First-principles data

ZnPdO2 in Pmna, #53, (010) biaxial strain, ε = +2%; GGA-PBE; longest Zn–X distance (X = first-shell neighbor): 2.054 Å; strain along the (010) plane normal: -3.178 %
Mg2MnSe3 in C2/m, #12; r2SCAN meta-GGA (remark: doubtful: it includes the strain energy of another functional's geometry); E_f: -1.27 eV atom⁻¹
CoRuNi2 in C2/m, #12; r2SCAN meta-GGA; density of electronic states g(E) within roughly 0.2 eV on either side of the Fermi level: 1.100 states/eV per atom; mean magnitude of the group velocity on the Fermi surface: 2.983 10⁵ m/s; electron spin polarization in an energy window around EF: -39.38 %; highest spin moment of any atom: 1.928 Bohr magnetons
Zr2N2O in I4/mmm, #139; MACE-MPA-0 (machine-learned potential); G_VRH: 19.42 GPa; Young's modulus E in the Hill approximation: 55.52 GPa; largest normal-mode wavenumber at the simulation cell's Brillouin-zone center: 735.7 cm^-1; VRH Poisson's ratio: 0.429; aggregate compressional wave velocity VP: 6.174 km s⁻¹; speed of sound (shear waves, polycrystal): 2.173 km s⁻¹
TaVP2 in Imm2, #44; GGA-PBE; E_f: -0.87 eV atom⁻¹
LaLuAl2O6 in Pmma, #51, Pmma atomic arrangement with 33% mixed pairs; GGA-PBE; E_f: -3.26 eV atom⁻¹
Cu2InGaO4 in P2/m, -1% uniaxial strain along [100]; revPBE+D3(BJ) (remark: doubtful: the gap is so narrow that the bands may be inverted); average electron effective mass: 0.47 mₑ
α-BeCl2, uniaxial strain ∥ [001]: +1.5%; PET-OMAD-S+D3(BJ) (machine-learned potential); V/N: 20.9 Å3/atom [observed: unstrained BeCl2 (Ibam): volume 22.58 Å³/atom (diffraction)]
Ce2SbO2 in I4/mmm, #139; SevenNet-0 (machine-learned potential); E_f: -2.70 eV atom⁻¹
MnGaSe2Br in P2/m, #10; r2SCAN meta-GGA (remark: not the ground state); magnetization M: 1.00 μB per atom
Cd3HgZnS5 in Cm, #8; HSE06 hybrid DFT; computed energy band gap: 1.84 eV
CsSrCl3 in Cmcm, +1.5% biaxial strain in the (100) plane; PBEsol+D3(BJ) (remark: doubtful: it relaxed to a cell whose proportions differ from the given one's by over 8%); orientationally averaged effective hole mass (harmonic average): 1.481 mₑ; E_strain: 2.324 meV/atom; mean in-plane stress σ∥ (positive = tensile): 0.821 GPa
ordered Sn0.5Ge0.5C7 in P-4m2, #115, (001) biaxial strain, ε = -1%; GGA-PBE (remark: without LO-TO splitting); highest phonon wavenumber at q = 0 (without LO–TO splitting): 1201 cm^-1
ZrTaPtZn in P4mm, #99; PW91; density of electronic states g(E) within roughly 0.2 eV on either side of the Fermi level: 0.951 states/eV per atom; mean magnitude of the group velocity on the Fermi surface: 3.703 10⁵ m/s
Co2Cu in P-3m1, #164; PW91; magnetization M: 1.03 μB per atom
Ir9Ni3C5 in P-62m, #189; GGA-PBE; magnetization M: 0.21 μB per atom
Sr2MnBiO6 in Fm-3m; r2SCAN meta-GGA; highest spin moment of any atom: 3.260 Bohr magnetons
TaN in P6_3/mmc, #194, (11-20) biaxial strain, ε = -1.5%; GGA-PBE; density of electronic states g(E) within roughly 0.2 eV on either side of the Fermi level: 0.166 states/eV per atom; mean magnitude of the group velocity on the Fermi surface: 4.519 10⁵ m/s; E_strain: 10.50 meV/atom; mean in-plane stress σ∥ (positive = tensile): -10.68 GPa
MnFe2Ni3 in C2/m, #12, -1.5% biaxial strain parallel to (100), zero out-of-plane strain; GGA-PBEsol; magnetization M: 1.41 μB per atom
FeLa2BiO6 in R-3, #148, uniaxial strain ∥ [1-100]: -0.8%; GGA-PBEsol (remark: doubtful: the gap is so narrow that the bands may be crossed or inverted); computed energy band gap: 0.03 eV
Mo3Al5 in P4/mmm, #123; EAM (force field); V/N: 17.2 Å3/atom
Sr2TiSnO6 in Fm-3m, #225, uniaxial strain ∥ [110]: -0.8%; GGA-PBE; ρ_calc: 5.607 g/cm3; average nearest-neighbor distance ⟨dNN⟩: 2.140 Å; smallest first-neighbour distance of oxygen: 1.954 Å; longest O–X distance (X = first-shell neighbor): 2.065 Å; average strain perpendicular to the loading direction: 0.209 %
MgNb2 in P6_3/mmc, #194; r2SCAN+rVV10; computed energy band gap: 0.00 eV
AlTi2VO8 in I-4; GGA-PBE; orientationally averaged effective hole mass (harmonic average): 2.108 mₑ